Computed values

alpha-Ge (at 4.5 gigapascals) was studied in DFT (PBE), where its volume per atom equals 22.5 A^3/atom. Experiment gives Ge (Fd-3m) at ambient pressure a volume of 22.64 Å³/atom (298 K, diffraction). rock salt ScSe (uniaxial strain ∥ [110]: -0.75%) was studied in DFT (PBE), where its volume per atom equals 20.5 A^3/atom. When unstrained ScSe (Fm-3m) is measured, the volume is 20.09 Å³/atom (diffraction). trigonal LiMg2Ag3 (P-3m1) was studied in PBE+D4, where its volume per atom equals 17.4 A^3/atom. wurtzite GaN (P6_3mc) was studied in CHGNet 0.3.0+D3(BJ) (machine-learned potential), where its volume per atom equals 11.5 A^3/atom. When it is measured, the volume is 11.52 Å³/atom (diffraction). Within DFT (PBEsol), B2 CoAl (-1% biaxial strain parallel to (001)) is found to have a volume per atom of 11.1 A^3/atom. Within DFT (r2SCAN), tetragonal RuCuAl2 (P4/mmm) is found to have a volume per atom of 13.1 A^3/atom. Within WC, wurtzite ZnO (+2.4% biaxial strain parallel to (0001)) is found to have a volume per atom of 12.1 A^3/atom. When unstrained ZnO (P63mc) is measured, the volume is 11.90 Å³/atom (293 K, diffraction). face-centered cubic Ir was studied in DFT (PBE), where its volume per atom equals 14.5 A^3/atom. As measured, it has a volume of 14.15 Å³/atom (diffraction).